Calculated properties

Task: estimate the r²SCAN0, of the electrons alone, at long wavelengths result for BaO4Y2 (Pnma, no. 62).
Answer: birefringence 0.024 and refractive index 1.911

Task: estimate the PBE0 result for Na2NbO12PSi2Ti (Cc, no. 9).
Answer: formation energy -2.73 eV/atom

As measured, ZnGa2O4 (Fd-3m) has a thermal conductivity of 19.46 W/(m K) (polycrystal, 295 K).
Task: estimate the Boltzmann equation in PET-OMat, on a structure that the potential relaxed and DFT didn't result for ZnGa2O4 (Fd-3m) (temperature: 300).
Answer: mean lattice thermal conductivity at 300 K by the Boltzmann equation in a learned potential 18.57 W/(m K), lattice thermal conductivity in its best direction at 300 K by the Boltzmann equation in a learned potential 18.57 W/(m K), lattice thermal conductivity in its worst direction at 300 K by the Boltzmann equation in a learned potential 18.57 W/(m K), ratio of the best direction's lattice thermal conductivity to the worst's at 300 K by the Boltzmann equation in a learned potential 1.00, mean lattice thermal conductivity with one isotope of each element at 300 K by the Boltzmann equation in a learned potential 18.83 W/(m K) and mean width of the phonons, as a share of their frequency, at 300 K by the Boltzmann equation in a learned potential 1.74 %

Task: estimate the r2SCAN result for AlPSi (R3m, no. 160).
Answer: density 2.33 g/cm³, energy above competing phases 61 meV/atom and cohesive energy 4.33 eV/atom

Task: estimate the r2SCAN result for Ga5Rh2Sr (Immm, no. 71).
Answer: density 7.20 g/cm³, energy above competing phases 36 meV/atom, cohesive energy 3.95 eV/atom and states at Fermi level 0.42 per eV per atom

Task: estimate the HSE06 result for MgHg3S4 (P-43m).
Answer: calculated least direct gap 1.37 eV

Q: What does HSE06 give for GeLa2MgO6 (P21/c, no. 14) (temperature: 300)?
A: The lattice thermal conductivity in its best direction at 300 K by the Boltzmann equation in HSE06 is 4.80 W/(m K), the mean lattice thermal conductivity with one isotope of each element at 300 K by the Boltzmann equation in HSE06 is 4.30 W/(m K), the share of the heat-carrying phonons' scattering that is by four-phonon collisions at 300 K by the Boltzmann equation in HSE06 is 7.0 %, the free path beyond which half of the heat is carried at 300 K by the Boltzmann equation in HSE06 is 39.8 nm, the lattice thermal conductivity along a at 300 K by the Boltzmann equation in HSE06 is 4.79 W/(m K) and the lattice thermal conductivity along b at 300 K by the Boltzmann equation in HSE06 is 4.30 W/(m K).

Task: estimate the at 0 K, r²SCAN+rVV10 result for O5Pb3Ti (P21, no. 4).
Answer: largest clamped Pockels coefficient r 4.05 pm/V, largest clamped n³r 49.0 pm/V and clamped n³r over the permittivity along the field in the best direction 2.20 pm/V

Q: What does Boltzmann equation in r²SCAN+U give for CuF2O3W (P21/m, no. 11)?
A: The share of the lattice thermal conductivity that is tunnelling between modes at 300 K by the Boltzmann equation in r2SCAN+U is 14.93 % and the mean width of the phonons, as a share of their frequency, in r2SCAN+U at 300 K is 4.0 %.

Task: estimate the HSE06 result for AlAu2GaO4 (P-3m1, no. 164).
Answer: calculated least direct gap 2.68 eV

Task: estimate the r2SCAN result for GaIn3O6 (R-3, no. 148).
Answer: net magnetic moment 0.00 μB/atom

Task: estimate the r2SCAN result for a (11-21)-oriented surface of NTa2 (P-31m, no. 162).
Answer: surface energy 2.44 J/m2